DFT results

Within PBEsol, AlBPN in I2_12_12_1 is found to have an orientationally averaged electronic relative permittivity ε_r,∞ of 11.21 and a directionally averaged long-wavelength refractive index of 3.348.
ordered Rb0.5Na0.5F in P4/mmm was studied in PBEsol, where its orientationally averaged electronic relative permittivity ε_r,∞ equals 2.038, its directionally averaged long-wavelength refractive index equals 1.428 and its signed birefringence (n_ε − n_ω) equals -0.006.
TiSrO3 in P4mm was studied in PBE, where its orientationally averaged electronic relative permittivity ε_r,∞ equals 5.999 and its directionally averaged long-wavelength refractive index equals 2.449. Experiment gives TiSrO3 (Pm-3m) an electronic permittivity of 6.2 (from n squared) and a refractive index of 2.41 (visible light).
Within PBEsol, alpha-cristobalite GeO2 is found to have an orientationally averaged electronic relative permittivity ε_r,∞ of 2.960, a directionally averaged long-wavelength refractive index of 1.720 and a signed birefringence (n_ε − n_ω) of -0.008. Experiment gives GeO2 (P42/mnm) an electronic permittivity of 4.4 (along c). Experiment gives GeO2 (hexagonal, P3121) a refractive index of 1.71 and a size of the birefringence of 0.04.
Within PBE, PbAs2O6 in P-31m is found to have an orientationally averaged electronic relative permittivity ε_r,∞ of 4.537, a directionally averaged long-wavelength refractive index of 2.130 and a signed birefringence (n_ε − n_ω) of -0.015. Experimentally, it has a refractive index of 2.2 (at 589 nm).
Within PBEsol, Y3Na3Se2S4 in P-1 is found to have an orientationally averaged electronic relative permittivity ε_r,∞ of 5.652 and a directionally averaged long-wavelength refractive index of 2.377.
Within PBEsol, Al2GaInO6 in R3 is found to have an orientationally averaged electronic relative permittivity ε_r,∞ of 3.952, a directionally averaged long-wavelength refractive index of 1.988 and a signed birefringence (n_ε − n_ω) of -0.045.
Within r2SCAN+D3(BJ), ZnMg2CdTe4 in Pm is found to have an orientationally averaged electronic relative permittivity ε_r,∞ of 6.086 and a directionally averaged long-wavelength refractive index of 2.467.
Sc3GaO6 in R3 was studied in PBEsol, where its orientationally averaged electronic relative permittivity ε_r,∞ equals 4.752, its directionally averaged long-wavelength refractive index equals 2.180 and its signed birefringence (n_ε − n_ω) equals -0.076.
Within PBEsol, ordered SrTe0.5Se0.5 in P4/mmm is found to have an orientationally averaged electronic relative permittivity ε_r,∞ of 5.862 and a directionally averaged long-wavelength refractive index of 2.421.
Within PBE, Sc3AlGaN5 in Imm2 (remark: doubtful) is found to have an orientationally averaged electronic relative permittivity ε_r,∞ of 9.040 and a directionally averaged long-wavelength refractive index of 3.007.
Within PBEsol, Ti2SrBaO6 in Fm-3m is found to have an orientationally averaged electronic relative permittivity ε_r,∞ of 6.575, a directionally averaged long-wavelength refractive index of 2.564 and a signed birefringence (n_ε − n_ω) of 0.000. In the lab, Ba0.5Sr0.5TiO3 (alloy, Pm-3m) shows an electronic permittivity of 5.37 (298 K, square of refractive index, film deposited at 0% OMR, refractive index squared) and a refractive index of 2.45 (film, at 470 nm, 298 K).
Within PBEsol, BaSrTe2 in P4/mmm is found to have an orientationally averaged electronic relative permittivity ε_r,∞ of 6.312 and a directionally averaged long-wavelength refractive index of 2.512.
Within r2SCAN, cubic BP is found to have an orientationally averaged electronic relative permittivity ε_r,∞ of 8.742, a directionally averaged long-wavelength refractive index of 2.957 and a signed birefringence (n_ε − n_ω) of 0.000. In experiments on BP (F-43m), the electronic permittivity is 8.2 (zinc-blende) and the refractive index is 3.25 (at 589 nm).
ordered Ga0.5In1.5O3 in R3 was studied in PBEsol, where its orientationally averaged electronic relative permittivity ε_r,∞ equals 4.963 and its directionally averaged long-wavelength refractive index equals 2.228.
Within PBE, α-quartz SiO2 in P3121 is found to have an orientationally averaged electronic relative permittivity ε_r,∞ of 2.418, a directionally averaged long-wavelength refractive index of 1.555 and a signed birefringence (n_ε − n_ω) of 0.009. Experiment gives it an electronic permittivity of 2.4 (α-quartz), a refractive index of 1.553 (quartz, at 589.3 nm, 293 K) and a size of the birefringence of 0.00906 (quartz, single crystal, at 632.8 nm).
HfTiBa2O6 in Fm-3m was studied in PBEsol, where its orientationally averaged electronic relative permittivity ε_r,∞ equals 5.553, its directionally averaged long-wavelength refractive index equals 2.356 and its signed birefringence (n_ε − n_ω) equals 0.000.
rosiaite-type PbSb2O6 was studied in PBE, where its orientationally averaged electronic relative permittivity ε_r,∞ equals 4.441 and its directionally averaged long-wavelength refractive index equals 2.107. Experimentally, PbSb2O6 (P-31m) has a refractive index of 1.92 (at 589 nm, along c, immersion in Cargille liquids).
CuSc3S3TeSe in P-6 was studied in PBE, where its orientationally averaged electronic relative permittivity ε_r,∞ equals 6.291 and its directionally averaged long-wavelength refractive index equals 2.508.
YSc2InN4 in P2/m was studied in PBEsol (remark: doubtful), where its orientationally averaged electronic relative permittivity ε_r,∞ equals 10.44 and its directionally averaged long-wavelength refractive index equals 3.231.
Within r2SCAN, ordered Hf0.5Zr0.5S2 in Pc is found to have an orientationally averaged electronic relative permittivity ε_r,∞ of 10.36 and a directionally averaged long-wavelength refractive index of 3.219.
Within r2SCAN, rocksalt AgBr in Fm-3m is found to have an orientationally averaged electronic relative permittivity ε_r,∞ of 5.224, a directionally averaged long-wavelength refractive index of 2.286 and a signed birefringence (n_ε − n_ω) of 0.000. As measured, it has an electronic permittivity of 4.68 and a refractive index of 2.253 (at 589.3 nm).
TaNbAs2O10 in P4mm was studied in PBE, where its orientationally averaged electronic relative permittivity ε_r,∞ equals 4.329.
AlScO3 in R32 was studied in PBEsol, where its orientationally averaged electronic relative permittivity ε_r,∞ equals 4.148.